Simulation summary

formula & symmetry & case & method & remark & highest Γ-point phonon frequency [cm-1] & measured \\
\hline
Li₄PH & I4₁/a, no. 88 & - & PBE & without LO-TO splitting & 908 & - \\
Al₃In₃AsSb₅ & P3m1, no. 156 & - & PET-MAD-S 1.6 (machine-learned potential) & without LO-TO splitting & 326 & - \\
HgCuAgI₄ & P222, no. 16 & +2.4% (100) biaxial strain & GFN1-xTB (tight binding) & without LO-TO splitting & 176 & - \\
hafnium silicate (HfSiO₄) & F-43m, no. 216 & +2% biaxial strain parallel to (001), zero out-of-plane strain & SevenNet-l3i5 (machine-learned potential) & without LO-TO splitting & 989 & unstrained HfSiO4 (I41/amd): highest zone-centre phonon 1018 cm⁻¹ (Raman spectroscopy) \\
PbIn & Pm-3m, no. 221 & - & PBEsol & without LO-TO splitting & 79 & - \\
Al₃GaO₆ & R-3, no. 148 & +1% (0001) biaxial strain & PBEsol & without LO-TO splitting & 690 & - \\
MnP-type nickel monosilicide & - & +3% biaxial strain parallel to (001), zero out-of-plane strain & PET-OMat-S (machine-learned potential) & without LO-TO splitting & 372 & NiSi (Pnma): highest zone-centre phonon 398 cm⁻¹ (film, Raman scattering at room temperature) \\
SnSiGe₂ & P-4m2, no. 115 & - & LDA & without LO-TO splitting & 373 & - \\
cubic indium arsenide & F-43m, no. 216 & +2% (001) biaxial strain & GFN1-xTB (tight binding) & without LO-TO splitting & 225 & unstrained InAs (F-43m): highest zone-centre phonon 215 cm⁻¹ (polycrystal, far-infrared reflectivity) \\
fluorite-type CuAl₂ & - & at p = 10 GPa & PBEsol & without LO-TO splitting & 333 & - \\
CdZnGa4O8 & F-43m & - & SevenNet-0 (machine-learned potential) & without LO-TO splitting & 718 & - \\
Zn₂Hg₂CdTe₅ & Imm2, no. 44 & ε_[100] = +0.75%, uniaxial & r2SCAN & without LO-TO splitting & 176 & - \\
molybdenum diselenide (MoSe₂) & - & 2D sheet & SCAN & without LO-TO splitting & 350 & - \\
Co₂ZnSe₄ & Fd-3m, no. 227 & - & MACE-MPA-0 (machine-learned potential) & without LO-TO splitting & 287 & - \\
hexagonal tungsten disilicide & P6₂22, no. 180 & - & r2SCAN & without LO-TO splitting & 421 & WSi2 (I4/mmm): highest zone-centre phonon 450 cm⁻¹ (film, Raman scattering) \\
ZnMg₂O₃ & P-3m1, no. 164 & ε_[0001] = -1.5%, uniaxial & PBEsol & without LO-TO splitting & 619 & - \\
SiGe₃C₄ & P-43m, no. 215 & -1.5% (111) biaxial strain & PBEsol & without LO-TO splitting & 804 & - \\
Zn₂SeTe & P3m1, no. 156 & - & LDA & without LO-TO splitting & 222 & - \\
Au₃AsSe₄ & I-42m, no. 121 & - & vdW-DF-C09 & without LO-TO splitting & 197 & - \\
Ru₃W₂ & I4/mmm, no. 139 & - & PET-MAD-S 1.6 (machine-learned potential) & without LO-TO splitting & 217 & - \\
Si₅Ge₃ & P-43m, no. 215 & - & PET-MAD-S 1.6 (machine-learned potential) & without LO-TO splitting & 466 & - \\
BaHg2SnSe4 & I222 & - & PET-OMat-S (machine-learned potential) & without LO-TO splitting & 212 & - \\
copper chromium disulfide (CuCrS₂) & R3m, no. 160 & - & LDA & without LO-TO splitting & 420 & - \\
MoTiN₂ & P-6m2, no. 187 & at p = 6 GPa & PBEsol & without LO-TO splitting & 632 & - \\